First-principles data

Task: estimate the hybrid DFT (HSE06) result for NiCrVO5 (C2/c).
Answer: computed minimum direct energy gap 2.95 eV

Task: estimate the hybrid DFT (HSE06) result for Lu2RuO5 (P2_1/c).
Answer: computed minimum direct energy gap 2.27 eV and density ρ 9.17 g/cm3

Q: What does hybrid DFT (HSE06) give for As2O5 (C2/c)?
A: The computed minimum direct energy gap is 4.07 eV.

Q: What does hybrid DFT (HSE06) give for MnFe2F8 (Cmmm)?
A: The computed minimum direct energy gap is 2.62 eV, the density ρ is 3.53 g/cm3 and the energy relative to the most stable decomposition products is 18 meV atom⁻¹.

Q: What does hybrid DFT (HSE06) give for CuFe5O8 (P2/c)?
A: The computed minimum direct energy gap is 1.54 eV, the density ρ is 5.23 g/cm3 and the energy relative to the most stable decomposition products is 46 meV atom⁻¹.

Q: What does hybrid DFT (HSE06) give for CsSbO2 (C2/c)?
A: The computed minimum direct energy gap is 3.44 eV.

Q: What does hybrid DFT (HSE06) give for Ca2MgO3 (P-3m1)?
A: The computed minimum direct energy gap is 6.01 eV.

Q: What does hybrid DFT (HSE06) give for Mg2TiNbO5N (P1)?
A: The computed minimum direct energy gap is 4.33 eV and the computed Eg (with SOC) is 4.25 eV.

Q: What does hybrid DFT (HSE06) give for BeInAl2SiN5 (P2_1)?
A: The computed minimum direct energy gap is 4.64 eV, the density ρ is 4.44 g/cm3 and the energy relative to the most stable decomposition products is 78 meV atom⁻¹.

Q: What does DFT (r2SCAN) give for Ga2MoO6 (P6_3/mcm)?
A: The computed minimum direct energy gap is 1.59 eV.

Task: estimate the DFT (r2SCAN) result for NaNbO3 (Cmcm).
Answer: computed minimum direct energy gap 2.95 eV
When NaNbO3 (Pbcm) is measured, the smallest direct gap is 4.45 eV (295 K, spectroscopic ellipsometry).

Q: What does DFT (r2SCAN) give for Ag2Mg2SiO5 (I4/mcm)?
A: The computed minimum direct energy gap is 0.06 eV.

Task: estimate the hybrid DFT (HSE06) result for MgBe3O4 (Pna2_1).
Answer: computed minimum direct energy gap 7.69 eV, density ρ 3.08 g/cm3 and energy relative to the most stable decomposition products 55 meV atom⁻¹

Task: estimate the hybrid DFT (HSE06) result for Sr3MgAs6O18I2 (R3).
Answer: computed minimum direct energy gap 3.73 eV

Q: What does r²SCAN+U give for Ce2O3 (P-3m1)?
A: The computed minimum direct energy gap is 1.33 eV.
Experiment gives it a band gap of 2.4 eV (optical measurement).

Q: What does hybrid DFT (HSE06) give for chalcopyrite CdGeP2?
A: The computed minimum direct energy gap is 1.67 eV.
Experiment gives CdGeP2 (I-42d) a band gap of 1.7 eV (single crystal, absorption edge and electroreflectance).

Task: estimate the hybrid DFT (HSE06) result for Ba2Cu2Se3 (Pbam).
Answer: computed minimum direct energy gap 1.73 eV and density ρ 5.78 g/cm3

Task: estimate the hybrid DFT (HSE06) result for chalcopyrite CdGeAs2.
Answer: computed minimum direct energy gap 0.52 eV
Experiment gives CdGeAs2 (I-42d) a band gap of 0.53 eV (0 K).

Task: estimate the r²SCAN+U result for Al2RuVO6 (R3).
Answer: computed minimum direct energy gap 0.15 eV

Task: estimate the hybrid DFT (HSE06) result for Rb2K3Ag4TbCu4F32 (P4) (remark: 4f levels left out).
Answer: computed minimum direct energy gap 3.66 eV

Task: estimate the hybrid DFT (HSE06) result for KMoO2 (R-3m).
Answer: computed minimum direct energy gap 2.98 eV, density ρ 5.18 g/cm3 and energy relative to the most stable decomposition products 239 meV atom⁻¹

Q: What does HSEsol give for double perovskite Cs2BiCuCl6?
A: The computed minimum direct energy gap is 3.25 eV, the computed Eg (with SOC) is 1.64 eV, the density ρ is 4.44 g/cm3 and the energy relative to the most stable decomposition products is 13 meV atom⁻¹.

Q: What does hybrid DFT (HSE06) give for V(PO4)F (C2/c)?
A: The computed minimum direct energy gap is 2.87 eV, the density ρ is 3.33 g/cm3 and the energy relative to the most stable decomposition products is 6 meV atom⁻¹.

Q: What does HSE06+D3 give for C26H22O2N6S16 (P-1)?
A: The computed minimum direct energy gap is 1.33 eV, the density ρ is 1.69 g/cm3 and the energy relative to the most stable decomposition products is 296 meV atom⁻¹.